Task: estimate the r2SCAN result for MgYGa (space group P-62m, #189).
Answer: computed band gap Eg 0.00 eV

Q: What does PBEsol give for Ruddlesden–Popper Li2SrNb2O7 (space group Cmcm, #63)?
A: The computed band gap Eg is 1.77 eV.

Q: What does HSE06@PBE give for the (001) facet of ZnSnO3 (space group C2/m, #12) (6.0 Å film)?
A: The computed band gap Eg is 3.29 eV.
As measured, bulk ZnSnO3 (R-3) has a band gap of 3.7 eV (powder, optical absorption).

Q: What does r2SCAN give for the (110) surface of CoNi4Al5 (space group P4/mmm) (6.0 Å film)?
A: The computed band gap Eg is 0.00 eV.

Q: What does r2SCAN give for TlSe-type TlS?
A: The computed band gap Eg is 0.83 eV.
As measured, it has a band gap of 0.96 eV (single crystal, thermal gap from intrinsic conductivity normal to the cleavage plane).

Q: What does optB88-vdW+U give for HfNb2TiO8 (space group Cmm2, #35)?
A: The computed band gap Eg is 0.00 eV.

Task: estimate the PBE0@PBE result for the (11-20) facet of ordered ZnS0.5Te0.5 (space group R3m, #160) (4.0 Å film).
Answer: computed band gap Eg 4.36 eV
As measured, bulk ZnS0.5Te0.5 (alloy) has a band gap of 2.36 eV.

Task: estimate the PBEsol result for TiSi2 (space group Immm, #71).
Answer: computed band gap Eg 0.00 eV
Experimentally, TiSi2 (ε) has a band gap of 0 eV (metallic, no gap).

Q: What does PBE give for the (110) surface of AlN (space group F-43m) (6.2 Å film)?
A: The computed band gap Eg is 2.44 eV.
When bulk AlN (zincblende, F-43m) is measured, the band gap is 5.4 eV (298 K).

Task: estimate the revPBE+D3 result for a 2D sheet of In2S3 (space group R-3m, #166) (1 layer).
Answer: computed band gap Eg 1.19 eV
Experimentally, bulk In2S3 (β, I41/amd) has a band gap of 2.1 eV (indirect).

Task: estimate the HSE06 result for rock-salt CaSe (space group Fm-3m, #225).
Answer: computed band gap Eg 3.00 eV
Measurements on it find a band gap of 3.85 eV.

Q: What does r2SCAN give for the (11-20) facet of Pb4C3Ge (space group P3m1, #156) (9.8 Å film) (remark: doubtful: the gap is so narrow that the bands may be crossed or inverted)?
A: The computed band gap Eg is 0.03 eV.

Task: estimate the r2SCAN result for Hf3CoPd2Ge3 (space group Amm2, #38).
Answer: computed band gap Eg 0.00 eV

Q: What does HSE06 give for chalcopyrite CuInSe2?
A: The computed band gap Eg is 0.77 eV.
When CuInSe2 (I-42d) is measured, the band gap is 1.05 eV (optical absorption).

Q: What does HSE06@PBE give for Ga3Al2As2P3 (space group Cm, #8)?
A: The computed band gap Eg is 2.10 eV.

Q: What does HSE06 give for Ba3B6Ge2O16 (space group P-1, #2)?
A: The computed band gap Eg is 6.24 eV.